First-principles data

Within HSE06, rhombohedral RhCu$_5$ [R32, no. 155] is found to have a theoretical band gap of 0.00 eV. Within rVV10, 1T-Gd2CCl2 [P-3m1] is found to have a V/N of 22.8 Å³ per atom. Experiment gives Gd2CCl2 (P-3m1) a volume of 23.20 Å³/atom (diffraction). Within PET-OMAD-S (machine-learned potential), InNbO4 [Cmcm] (remark: without LO-TO splitting) is found to have a highest phonon wavenumber at q = 0 (without LO–TO splitting) of 884 cm-1. In experiments on InNbO4 (P2/c), the highest zone-centre phonon is 817 cm⁻¹ (powder, Raman spectroscopy). Within HISS, orthorhombic ZrHfN$_2$ [Pmma, no. 51] is found to have a theoretical band gap of 0.00 eV. B2CSe [I-42d] was studied in GLLB-SC, where its hole effective mass m$_h$* harmonically averaged over directions equals 0.346 m0. Within OFR2, AuIn3P2Se2 [P-4m2] is found to have a ΔE$_f$ of -0.31 eV/atom. Within r²SCAN, cubic MgZrRu$_4$ [F$\bar{4}$3m, no. 216] (same cell size and shape as MgZrCo$_4$) is found to have an avg. NN distance r$_{NN}$ of 2.562 Å and a Ru-site bond length averaged over the 6 nearest neighbours of 2.428 Å. rhombohedral NaZnSeH [R$\bar{3}$m, no. 166] was studied in PET-OMAD-S (machine-learned potential), where its min. optical phonon freq. at Γ (imag. as negative) equals 45.69 cm-1. Hg3ZnSTe3 [Amm2] was studied in r²SCAN, where its ΔE$_f$ equals -0.26 eV/atom. Sc2Se3 [R-3c] was studied in LDA, where its theoretical band gap equals 1.00 eV. Experiment gives Sc2Se3 (Fddd) a band gap of 2.13 eV. tetragonal Ti$_2$ZnPb [P4/mmm, no. 123] (same cell size and shape as Ti$_2$ZnGa) was studied in r²SCAN, where its avg. NN distance r$_{NN}$ equals 2.769 Å and its Pb-site bond length averaged over the 12 nearest neighbours equals 2.788 Å. Within rev-vdW-DF2, monoclinic HfZrS$_4$ [C2/c, no. 15] is found to have a ΔE$_f$ of -1.81 eV/atom.